DFT results

Crystal & Symmetry & Case & Theory & Theoretical largest energy gap near the Fermi level [eV] & Theoretical HOMO-LUMO gap [eV] & expt. \\
\hline
BaCrO₄ (barium chromate) & I4₁/a, tetragonal & Mo substituting for Cr, 1 in 10 & DSH & 6.142 & 6.142 & undoped BaCrO4 (Pnma): band gap 2.63 eV (powder, UV-visible diffuse reflectance) \\